{"compound": "CuPt-ordered InGaAs2", "space_group": "R3m", "method": "CHGNet 0.3.0 (machine-learned potential)", "remark": "without LO-TO splitting", "maximum zone-center phonon frequency (no LO-TO splitting) [1/cm]": 143}
{"compound": "In4PAs3", "space_group": "P3m1, no. 156", "method": "PBE", "remark": "without LO-TO splitting", "maximum zone-center phonon frequency (no LO-TO splitting) [1/cm]": 294}
{"compound": "Hg3S2Te", "space_group": "P3m1", "method": "r2SCAN", "remark": "without LO-TO splitting", "maximum zone-center phonon frequency (no LO-TO splitting) [1/cm]": 267}
{"compound": "rocksalt nickel(II) oxide", "system": "under 20 GPa pressure", "method": "PBEsol", "remark": "doubtful; without LO-TO splitting", "maximum zone-center phonon frequency (no LO-TO splitting) [1/cm]": 439, "experiment": "NiO (Fm-3m): highest zone-centre phonon 399 cm⁻¹ (at room temperature, by infrared reflectivity, on a single crystal)"}
{"compound": "Mo2SSe2Te", "space_group": "P3m1, no. 156", "method": "PBE+D3(BJ)", "remark": "without LO-TO splitting", "maximum zone-center phonon frequency (no LO-TO splitting) [1/cm]": 417}
{"compound": "YAlN2", "space_group": "P4/mmm", "method": "PBE", "remark": "without LO-TO splitting", "maximum zone-center phonon frequency (no LO-TO splitting) [1/cm]": 593}
{"compound": "anatase hafnia", "method": "PBEsol", "remark": "without LO-TO splitting", "maximum zone-center phonon frequency (no LO-TO splitting) [1/cm]": 652, "experiment": "HfO2 (P21/c): highest zone-centre phonon 773 cm⁻¹ (Raman scattering)"}
{"compound": "NaCl (table salt)", "method": "PBE", "remark": "without LO-TO splitting", "maximum zone-center phonon frequency (no LO-TO splitting) [1/cm]": 153, "experiment": "NaCl (Fm-3m): highest zone-centre phonon 164 cm⁻¹ (film, far-infrared transmission)"}